PET-MAD-S 1.6 (machine-learned potential) gives ZrSi$_{2}$CGe$_{2}$ (space group Imm2) an atomic volume of 18.8 Å³/atom.
vdW-DF3-opt1 gives C$_{5}$H$_{3}$ClN$_{2}$O$_{2}$ (space group P1) (under an applied pressure of 4 GPa) an atomic volume of 9.4 Å³/atom. As measured, C5H3ClN2O2 (P1) at ambient pressure has a volume of 11.50 Å³/atom (100 K, diffraction).
r2SCAN+D3(BJ)-ATM gives Na$_{2}$HfF$_{6}$ (space group P$\bar{6}$2m) an atomic volume of 11.0 Å³/atom.
PBEsol0 gives LiAuH$_{2}$ (space group R$\bar{3}$m) (under uniaxial strain of -3% in the [11$\bar{2}$0] direction) an atomic volume of 10.1 Å³/atom.
OFR2 gives NbWV$_{4}$ (space group F$\bar{4}$3m) an atomic volume of 14.4 Å³/atom.
hybrid DFT (HSE06) gives Ti2Co2Cu (space group Immm) an atomic volume of 13.0 Å³/atom.
PET-MAD-S 1.6 (machine-learned potential) gives K$_{2}$LiYI$_{6}$ (space group R3) an atomic volume of 40.8 Å³/atom.
DFT (r2SCAN) gives Hf$_{2}$Si (space group I4/mcm) an atomic volume of 18.5 Å³/atom.